DFT results

In experiments on Cd0.2Zn0.8Se (alloy, zincblende, F-43m), the band gap is 2.37 eV (film, 300 K, spectroscopic ellipsometry). HSE06 predicts that CdZn4Se5 (space group I-4m2) has a computed minimum direct band gap of 2.104 eV. PBEsol gives NiAs-type ScTe (+2.25% shear, axes [1-100] and [11-20]) (remark: doubtful) a Fermi velocity averaged over the Fermi surface of 3.138 10⁵ m/s.